Calculated properties

According to LDA, GeSi$_3$ (P-4m2) has a calculated largest gap near E$_F$ of 0.396 eV and a calculated highest occupied to lowest unoccupied eigenvalue gap of 0.396 eV.
At the HSE06 level, In incorporated on the Cd sublattice (In$_\text{Cd}$) (next to 3 S and 1 Se) in Cd$_2$Zn$_3$SSe$_4$ (R3m) (1 out of 8) shows a calculated largest gap near E$_F$ of 1.364 eV and a calculated highest occupied to lowest unoccupied eigenvalue gap of 0.000 eV.
According to DD-r2SCANH, Cu incorporated on the In sublattice (Cu$_\text{In}$) (site 3 of 3) in In$_7$Te$_{10}$ (indium telluride) (R32) (1 out of 14) has a calculated largest gap near E$_F$ of 1.850 eV and a calculated highest occupied to lowest unoccupied eigenvalue gap of 1.850 eV.
According to revPBE0, orthorhombic CuGeO$_3$ (remark: not the ground state) has a calculated largest gap near E$_F$ of 4.171 eV, a calculated highest occupied to lowest unoccupied eigenvalue gap of 4.171 eV and a largest single-site spin moment (m$_{max}$) of 0.779 μ_B. In the lab, CuGeO3 (Pmma) shows an optical gap of 3.5 eV (roughly, at an unstated temperature, from the absorption edge).
At the HSE06 level, Ag substituting for Hg (site 2 of 3) in Hg3Zn2Se5 (Cm) (1 in 9) shows a calculated largest gap near E$_F$ of 0.342 eV and a calculated highest occupied to lowest unoccupied eigenvalue gap of 0.000 eV.
At the DSH level, Te incorporated on the S sublattice (Te$_\text{S}$) in monoclinic AgCNS (1 out of 8) shows a calculated largest gap near E$_F$ of 4.211 eV and a calculated highest occupied to lowest unoccupied eigenvalue gap of 4.211 eV. In the lab, AgCNS (C2/c) shows a band gap of 3.4 eV (powder, nanostructure, diffuse reflectance).
According to HSE06, Cu substituting for Ni in Rb2CaNiF6 (Fm-3m) (1 in 4) (remark: doubtful) has a calculated largest gap near E$_F$ of 4.114 eV.
According to HSE06, CsAcS$_2$ (cesium actinium sulfide) (R-3m) has a calculated largest gap near E$_F$ of 3.590 eV and a calculated highest occupied to lowest unoccupied eigenvalue gap of 3.590 eV.